First-principles data

Task: estimate the r2SCAN meta-GGA result for Cd2TiO4 in C2/m (remark: doubtful: two programs disagree under PBEsol).
Answer: hole effective mass (harmonic mean over directions) 2.526 m_0

Task: estimate the vdW-DF3-opt2 result for MgGa2Se4 in R-3m (remark: doubtful: the gap is so narrow that the bands may be crossed or inverted).
Answer: calculated energy band gap 0.14 eV
In experiments on it, the band gap is 2.2 eV (290 K, optical absorption).

Q: What does HISS give for Ti2Rh in No. 139 ((001)-plane biaxial strain: -2.4%)?
A: The ⟨vF⟩ is 5.704 10⁵ m/s, the strain energy is 18.66 meV atom⁻¹ and the half-trace of the in-plane stress tensor (compression negative) is -8.691 GPa.

Q: What does DFT (PBEsol) give for CoNiTe2O2 in No. 99 ((001)-plane biaxial strain: +1.2%)?
A: The lattice parameter along the a axis is 3.739 Å, the unit-cell edge length c is 7.494 Å, the volumetric mass density is 6.416 g/cc, the average nearest-neighbor distance ⟨dNN⟩ is 2.102 Å, the shortest Ni–X distance (X in the first shell) is 1.924 Å and the longest Ni–neighbour distance in the first coordination sphere is 1.924 Å.

Q: What does rMS-RPBEl give for KBaSeCl in No. 123?
A: The CBM effective mass is 0.51 m_0.

Task: estimate the MACE-MPA-0 (machine-learned potential) result for BaMn2Bi2 in No. 139 (external pressure of 1 GPa).
Answer: cell volume per atom 27.3 Å^3/atom

Q: What does rVV10 give for tetraarsenic triselenide in No. 62?
A: The calculated energy band gap is 1.04 eV.

Task: estimate the SCAN+rVV10 result for LaSc3S4 in No. 221 ((001)-plane biaxial strain: +0.75%).
Answer: cell volume per atom 20.2 Å^3/atom

Task: estimate the DFT (PBEsol) result for In4GaAl3Sb8 in No. 115.
Answer: Debye temperature from elastic constants 228.4 K

Q: What does DFT (PBEsol) give for CsRb3S2 in No. 115?
A: The lowest optical-branch frequency at the BZ center (negative for an imaginary mode) is 43.75 cm⁻¹, the ⟨ε∞⟩ is 3.368 and the static refractive index n(0) averaged over directions is 1.835.

Q: What does r2SCAN meta-GGA give for TaCr2 in Fd-3m?
A: The compression modulus is 264 GPa.

Task: estimate the WC result for marcasite iron disulfide (external pressure of 8 GPa).
Answer: calculated smallest valence-to-conduction band gap at the same k-point 1.115 eV

Task: estimate the SevenNet-l3i5 (machine-learned potential) result for RbBrF2 in R-3m (remark: doubtful: it relaxed to a cell whose proportions differ from the given one's by over 8%).
Answer: C44 0.99 GPa, Poisson's ratio from the Hill-averaged bulk and shear moduli 0.417, isotropic aggregate VP 2.326 km s⁻¹, polycrystalline transverse sound velocity 0.876 km s⁻¹ and Debye temperature from elastic constants 98.15 K

Q: What does r2SCAN meta-GGA give for Ba2NbS2Se2 in No. 139?
A: The phonon contribution to the basal-plane electrical resistivity at 300 K is 89.35 uOhm cm, the phonon resistivity ρph parallel to c at T = 300 K is 194.5 uOhm cm, the λep is 0.446 and the electronic mean free path at T = 300 K is 3.272 nm.

Q: What does SevenNet-l3i5 (machine-learned potential) give for Mg3GaN in No. 221 (remark: without LO-TO splitting)?
A: The ω_max(Γ) is 553 cm⁻¹.

Q: What does DFT (PBEsol) give for silver tantalate in No. 12 ((010)-plane biaxial strain: -0.8%)?
A: The lowest optical-branch frequency at the BZ center (negative for an imaginary mode) is 37.73 cm⁻¹, the ⟨ε∞⟩ is 5.193 and the static refractive index n(0) averaged over directions is 2.279.